Simulation summary

When the (11-20) surface of TlAlPAs [P3m1] (6.2 Å film) is calculated with PBEsol, the ionization potential is 5.2 eV.

When CaBi2 [Cmcm] is calculated with PET-OMAD-S (machine-learned potential), the volume is 30 Å³/atom. Experiment gives it a volume of 30.82 Å³/atom (diffraction).

When Y_Hf (site 2 of 2) in ordered Hf0.75Zr0.25O2 [Pmm2] (1 of 6 replaced) is calculated with LDA (remark: doubtful), the net spin moment of the cell is 0.017 μB and the largest spin moment on one atom is 0.002 μB.

We ran PBE on the (001) surface plane of fcc copper (10.7 Å thick layer) (remark: doubtful) and found that its density of states within about 0.2 eV of the Fermi level is 0.268 states/eV per atom.

We ran PBE on the (010) surface plane of ordered Hf0.5Ti0.5Si [P21/m] (7.4 Å thick layer) and found that its work function is 3.8 eV.

When Ti_Al (next to 4 P) in ordered AlP0.5As0.5 [P-4m2] (1 of 16 replaced) is calculated with PBE, the lattice constant a is 3.985 Å, the lattice constant c is 11.23 Å, the mean distance from the doped site to its 4 nearest neighbours is 2.447 Å and the change in volume per atom is 0.649 %.

We ran r2SCAN on V_Ge^× in α-germanium monotelluride [R3m] (simulation box of 32 atoms) and found that its theoretical widest gap near the Fermi level is 0.357 eV and its theoretical gap between filled and empty levels is 0.000 eV. As measured, undoped GeTe (R3m) has an optical gap of 0.5 eV.

We ran PBE on HgCdZn2Se4 [P-42m] and found that its shear modulus (Hill average) is 19.71 GPa, its Young's modulus (Hill average) is 52.26 GPa, its highest zone-centre vibration of the computed cell is 188.6 cm⁻¹, its energy of mixing from Zn3CdSe4 and CdHg3Se4 in the P-43m structure is 7.080 meV/atom, its Poisson's ratio (Hill average) is 0.326 and its longitudinal speed of sound in a polycrystal is 3.597 km/s.

We ran HSEsol on Sc substituting for Al (site 3 of 5) in GaAl5N6 [P3m1] (1 in 20) and found that its theoretical widest gap near the Fermi level is 4.744 eV and its theoretical gap between filled and empty levels is 4.744 eV.

When Ga_Al in CuAl [R-3m] (1 of 16 replaced) is calculated with PBEsol, the substitution energy is 0.2 eV.

We ran PBEsol on the (001) surface plane of C11b niobium disilicide (12.2 Å thick layer) (remark: doubtful: it includes the strain energy of another functional's geometry) and found that its surface energy is 2.0 J/m2.

We ran r2SCAN on TaScGe4 [F222] and found that its density of states within about 0.2 eV of the Fermi level is 0.318 states/eV per atom.

We ran PBEsol on the (100) surface plane of Au2Y3 [P4/mbm] (8.0 Å thick layer) and found that its density of states within about 0.2 eV of the Fermi level is 1.152 states/eV per atom.

When the (0001) surface plane of Bi3Pt2Sb [R-3] (4.0 Å thick layer) is calculated with r2SCAN (remark: doubtful), the density of states within about 0.2 eV of the Fermi level is 0.322 states/eV per atom.

When GeBiTe2 [P2/m] is calculated with PBEsol, the volume is 29 Å³/atom.

We ran SevenNet-0 (machine-learned potential) on Al3Cu [Pm-3m] and found that its formation energy is 0.0 eV/atom.

We ran PET-MAD-S 1.6 (machine-learned potential) on the (110) surface of TiVSi4 [F222] (6.1 Å film) and found that its surface energy is 2.7 J/m2.

When As substituting for Si in fluorite-type CoSi2 [Fm-3m] (1 in 16) is calculated with PBE, the substitution energy is 0.8 eV.

When a (100) film of TaTiSi2 (about 7 Å thick (on the ordered crystal's own axes), with Nb for the outermost Ti) is calculated with PBE, the mean distance to the nearest neighbour is 2.582 Å, the height between the outermost atoms is 5.489 Å and the distance from a replaced site to the nearest atom of the rest of the film is 2.534 Å.

When a two-dimensional (2D) nanosheet of molybdenum sulfoselenide [C2/m] (2 ML) is calculated with r2SCAN+D3(BJ), the cleavage energy is 0.5 J/m2.

When Ga_Sn (next to 2 C and 2 Ge) in SnSi2CGe2 [P1] (1 of 6 replaced) is calculated with PBEsol, the substitution energy is -0.5 eV.

We ran r2SCAN on Sn_Mg in AgMg2 [I4/mmm] (1 of 18 replaced) (remark: doubtful) and found that its density of states within about 0.4 eV of the Fermi level is 0.258 states/eV per atom.

We ran GFN1-xTB (tight binding) on ordered AlAs0.75P0.25 [Pm-3m] and found that its shear modulus (Hill average) is 37.13 GPa, its Young's modulus (Hill average) is 98.13 GPa, its highest zone-centre vibration of the computed cell is 280.6 cm⁻¹, its energy of mixing from AlAs and AlP in the Fm-3m structure is -31.45 meV/atom, its Poisson's ratio (Hill average) is 0.321 and its longitudinal speed of sound in a polycrystal is 5.565 km/s.

We ran SevenNet-l3i5 (machine-learned potential) on GaAlSc4N6 [Cm] and found that its volume is 13 Å³/atom.

We ran SevenNet-0 (machine-learned potential) on Vac_V^× in VTa2C3 [I4/mmm] (30-atom supercell, referenced to the pure elements) and found that its formation energy is 3.5 eV.

We ran PBE on the (11-20) surface plane of SnGeSeTe [R3m] (6.3 Å thick layer) and found that its ionization potential is 4.5 eV.

We ran rev-vdW-DF2 on lead diiodide [Cmce] and found that its electron effective mass is 0.32 m_e.

When a neutral Cd interstitial in wurtzite CdTe [P63mc] (36-atom cell, Cd-rich) is calculated with AM05 (remark: doubtful: it includes the strain energy of another functional's geometry), the formation energy is 1.3 eV.

We ran PBE on the (0001) surface plane of beta-trisilicon tetranitride (7.3 Å thick layer) and found that its surface energy is 2.7 J/m2. In the lab, Si3N4 (phase not stated) shows a mean surface energy of 1.8 J/m² (clean powder surface).

When Ni3CoZrHfSi4 [P2] is calculated with r2SCAN, the volume is 13 Å³/atom.

When Co2Fe3 [R-3m] is calculated with r2SCAN, the magnetic moment is 2.4 μB/atom.

We ran PBE on Zn substituting for Ga (site 2 of 7) in Ga7AlN2P6 [R3m] (4.76% Zn) (remark: doubtful) and found that its net spin moment of the cell is 0.200 μB and its largest spin moment on one atom is 0.026 μB.